r2SCAN+U predicts that BiNiReO6 [Pna21] has a volume per atom of 12.1 Å3/atom. r2SCAN+D4 predicts that ordered AuTe0.5S0.5 [Pmn21] has a volume per atom of 26.0 Å3/atom. r2SCAN+rVV10 predicts that Rb2AgBiI6 [P-3m1] has a volume per atom of 41.8 Å3/atom. r2SCAN+rVV10 gives CsSrBi [Pnma] a volume per atom of 45.3 Å3/atom. r2SCAN+U predicts that Rb2CoO3 [C2/m] has a volume per atom of 19.6 Å3/atom. r²SCAN gives LaRhZn2 [Cmcm] a volume per atom of 19.6 Å3/atom. r2SCAN+rVV10 gives Cu2FeGaS4 [C2] a volume per atom of 18.1 Å3/atom. r2SCAN+U predicts that KAgCrF6 [P2/m] has a volume per atom of 15.5 Å3/atom. r2SCAN+rVV10 predicts that Pb(OH)2 [Aea2] has a volume per atom of 13.8 Å3/atom. r²SCAN gives ThMn12-type YCo12 a volume per atom of 12.1 Å3/atom. GGA-PBE gives RhSbO4 [I41md] a volume per atom of 11.6 Å3/atom. r2SCAN+rVV10 gives RuBr3 [Pmmn] a volume per atom of 26.5 Å3/atom. When it is measured, the volume is 26.69 Å³/atom (298 K, diffraction). GGA-PBE gives Cs2LiAl3F12 [R-3m] a volume per atom of 14.4 Å3/atom. As measured, Cs2LiAl3F12 (R-3m) has a volume of 13.71 Å³/atom (diffraction). r²SCAN predicts that LiVO3 [R3c] has a volume per atom of 9.4 Å3/atom. r²SCAN predicts that ScIr2Si2 [I4/mmm] has a volume per atom of 15.6 Å3/atom. r²SCAN gives Ac2MgSiO6 [Fm-3m] a volume per atom of 11.7 Å3/atom. r²SCAN gives Co7Ni3Ga4 [R3] a volume per atom of 11.3 Å3/atom. r²SCAN predicts that NpSeS [Cmcm] has a volume per atom of 24.1 Å3/atom. r2SCAN+D4 predicts that (C2H4O)(Br2) [P-1] has a volume per atom of 15.0 Å3/atom. r2SCAN+U gives Tl2CoF4 [C2/m] a volume per atom of 16.8 Å3/atom. r2SCAN+U predicts that NaSrFeIrO6 [R3] has a volume per atom of 11.6 Å3/atom. r2SCAN+rVV10 predicts that chalcopyrite ZnSiSb2 has a volume per atom of 27.1 Å3/atom. GGA-PBE gives YSb(BO3)2 [R-3] a volume per atom of 12.4 Å3/atom. GGA-PBE gives BaHf(BO3)2 [C2/c] a volume per atom of 12.3 Å3/atom. In experiments on BaHf(BO3)2 (R3c), the volume is 13.00 Å³/atom (295 K, diffraction).